{"compound": "Cd2Zn2S3Se", "space_group": "P3m1", "system": "+3.6% uniaxial strain along [1-100]", "method": "Stillinger-Weber (force field)", "average volume per atom [Å³ per atom]": 23.2}
{"compound": "Ba2TiHfO6", "space_group": "Fm-3m", "system": "at 8 GPa", "method": "PET-OMAD-S (machine-learned potential)", "average volume per atom [Å³ per atom]": 12.8}
{"compound": "V₂PAsS₆", "space_group": "Cm", "method": "PBE+D3(BJ)", "average volume per atom [Å³ per atom]": 19.3}
{"compound": "Al₄SbN₃", "space_group": "Cm", "method": "r²SCAN+D4", "average volume per atom [Å³ per atom]": 14.7}
{"compound": "CuLaS₂", "space_group": "P2₁/c", "system": "under 16 GPa pressure", "method": "PET-OMat-S+D3(BJ) (machine-learned potential)", "average volume per atom [Å³ per atom]": 16.9, "experimental value": "CuLaS2 (P21/c) at ambient pressure: volume 20.70 Å³/atom (diffraction)"}
{"compound": "TaSSe", "space_group": "P6̄m2", "method": "rev-vdW-DF2", "average volume per atom [Å³ per atom]": 20.8}
{"compound": "ordered ZnS₀.₅Se₀.₅", "space_group": "R3m", "method": "Stillinger-Weber (force field)", "average volume per atom [Å³ per atom]": 21.4}
{"compound": "W3MoS2Se6", "space_group": "Pm", "method": "optB88-vdW", "average volume per atom [Å³ per atom]": 20.7}
{"compound": "Pb₃SeO₆", "space_group": "Cmcm", "method": "rev-vdW-DF2", "average volume per atom [Å³ per atom]": 19.4}
{"compound": "GaInNAs", "space_group": "R3m", "method": "MACE-MPA-0 (machine-learned potential)", "average volume per atom [Å³ per atom]": 19.5}
{"compound": "ordered In₀.₂₅Ga₀.₇₅As", "space_group": "Pm", "method": "DFT (PBE)", "average volume per atom [Å³ per atom]": 25.2}
{"compound": "Nb₃VTa₂C₆", "space_group": "C2/m", "method": "r2SCAN meta-GGA", "average volume per atom [Å³ per atom]": 10.9}
{"compound": "ordered In₀.₇₅Ga₀.₂₅P₀.₂₅As₀.₇₅", "space_group": "Pm", "system": "biaxial ε∥ = -2.4%, (100) plane", "method": "PET-MAD-S 1.6+D3(BJ) (machine-learned potential)", "average volume per atom [Å³ per atom]": 25.3}
{"compound": "Ag₃ScC", "space_group": "Pm3̄m", "method": "MACE-MPA-0 (machine-learned potential)", "average volume per atom [Å³ per atom]": 17.0}
{"compound": "FeTi", "space_group": "Pm3̄m", "system": "under 8 GPa pressure", "method": "PW91", "average volume per atom [Å³ per atom]": 12.4, "experimental value": "FeTi (Pm-3m) at ambient pressure: volume 13.18 Å³/atom (diffraction)"}
{"compound": "VLiO₃", "space_group": "R3̄", "method": "MACE-MPA-0 (machine-learned potential)", "average volume per atom [Å³ per atom]": 10.3}